First-principles data

formula & symmetry & method & elastic constant C12 [GPa] & elastic constant C44 [GPa] & largest spin moment on one atom [μB] & Poisson's ratio (Hill average) & longitudinal speed of sound in a polycrystal [km/s] & transverse speed of sound in a polycrystal [km/s] & expt. \\
\hline
Co (cobalt) & Fm-3m, no. 225 & r²SCAN & 169.9 & 160.6 & 1.907 & 0.284 & 6.190 & 3.402 & C12 160 GPa (298 K), C44 92 GPa (298 K), Poisson's ratio 0.337 (β (fcc), 298 K); Co (P63/mmc): longitudinal speed of sound 5.73 km/s (polycrystal), transverse speed of sound 3.04 km/s (polycrystal); Co (cubic close-packed (fcc), nanocrystalline, Fm-3m): ordered moment 1.8 μB (film, 21.6 nm, for Co, 300 K, SQUID magnetometry) \\